With LDA, we obtain for Li2BiAsO6 (space group R3, #146) a cell volume per atom of 10.6 Å³ per atom.
Calculations on Mn2Fe4CoNi (space group P4mm) with r²SCAN yield a cell volume per atom of 12.1 Å³ per atom.
With rigid-ion Morse (force field), we obtain for MgZnO2 (space group R3m) a cell volume per atom of 11.9 Å³ per atom.
With rSCAN, we obtain for fcc lithium a cell volume per atom of 21.1 Å³ per atom. When it is measured, the volume is 21.35 Å³/atom (diffraction).
Calculations on MgCd3S2Se2 (space group Cm, #8) with GGA-PBEsol yield a cell volume per atom of 25.9 Å³ per atom.
With MACE-MPA-0+D3(BJ) (machine-learned potential), we obtain for Ga4Te3S (space group Cm) a cell volume per atom of 27.4 Å³ per atom.
Calculations on Sn3PbSe4 (space group Pm-3m) with vdW-DF2 yield a cell volume per atom of 32.5 Å³ per atom.
Calculations on Ba2SrCaTi4O12 (space group Imm2) with LDA yield a cell volume per atom of 11.9 Å³ per atom.
Calculations on PbSi3C3Sn (space group Pm, #6) with r²SCAN yield a cell volume per atom of 16.1 Å³ per atom.
With PET-OMAD-S (machine-learned potential), we obtain for CdBiO2Br (space group P21/m, #11) a cell volume per atom of 19.8 Å³ per atom.
With GGA-PBE, we obtain for PdAu (space group R-3m) a cell volume per atom of 16.6 Å³ per atom.
With SevenNet-0 (machine-learned potential), we obtain for LaSO (space group Cmce, #64) a cell volume per atom of 19.6 Å³ per atom. When it is measured, the volume is 19.43 Å³/atom (diffraction).
Calculations on Na3LiH4 (space group Pm-3m, #221) with GGA-PBE yield a cell volume per atom of 12.8 Å³ per atom.
With MACE-MPA-0 (machine-learned potential), we obtain for AuCuSn2 (space group Pnnm, #58) a cell volume per atom of 21.7 Å³ per atom.
With rev-vdW-DF2, we obtain for bismuth sulfide (space group C2/m, #12) a cell volume per atom of 25.4 Å³ per atom. In experiments on Bi2S3 (Pnma), the volume is 25.11 Å³/atom (diffraction).
With PET-OMAD-S (machine-learned potential), we obtain for ScZrGa2Ge2 (space group Amm2) a cell volume per atom of 17.4 Å³ per atom.
With GGA-PBE, we obtain for Sr2Bi2O4BrCl (space group Amm2, #38) a cell volume per atom of 21.6 Å³ per atom.
Calculations on CsCuO (space group Cmcm) with GGA-PBEsol yield a cell volume per atom of 25.2 Å³ per atom. Measurements on it find a volume of 25.60 Å³/atom (diffraction).
With SevenNet-l3i5 (machine-learned potential), we obtain for LuInAl2O6 (space group R3, #146) a cell volume per atom of 10.5 Å³ per atom.
With GGA-PBEsol, we obtain for Mg3Cd2O5 (space group Immm, #71) a cell volume per atom of 10.9 Å³ per atom.
With GGA-PBEsol, we obtain for B2 ScAl a cell volume per atom of 18.7 Å³ per atom.
Calculations on SrAl2Si2 (space group P-3m1, #164) with PET-OMat-S (machine-learned potential) yield a cell volume per atom of 22.9 Å³ per atom.
Calculations on BaBiO2Cl (space group Cmcm, #63) with r²SCAN+D3(BJ) yield a cell volume per atom of 21.6 Å³ per atom.
With GGA-PBE, we obtain for LaYTa2O8 (space group P2) a cell volume per atom of 13.4 Å³ per atom.
Calculations on CoFe (space group Cmmm, #65) with SevenNet-0 (machine-learned potential) (remark: doubtful: it relaxed to a cell whose proportions differ from the given one's by over 8%) yield a cell volume per atom of 11.3 Å³ per atom. In the lab, CoFe (Pm-3m) shows a volume of 11.66 Å³/atom (diffraction).
With PET-OMat-S (machine-learned potential), we obtain for Zn7Hg2S3Te6 (space group Cm) a cell volume per atom of 27.8 Å³ per atom.
With GGA-PBEsol, we obtain for Pb6Sn4SeS3Te6 (space group C2) a cell volume per atom of 29.7 Å³ per atom.
With GGA-PBE, we obtain for GeSi7 (space group Cmm2, #35) a cell volume per atom of 22.0 Å³ per atom.
Calculations on theta-Al2Cu (space group I4/mcm) with EAM (force field) yield a cell volume per atom of 14.7 Å³ per atom. Experimentally, it has a volume of 14.96 Å³/atom (diffraction).
Calculations on TiC2O6 (space group C222) with GGA-PBEsol yield a cell volume per atom of 11.4 Å³ per atom.
With AM05, we obtain for bcc potassium a cell volume per atom of 74.2 Å³ per atom. When K (Im-3m) is measured, the volume is 75.62 Å³/atom (diffraction).
Calculations on TaMoIr2Si2 (space group Pmc21) with GGA-PBE (remark: doubtful) yield a cell volume per atom of 14.7 Å³ per atom.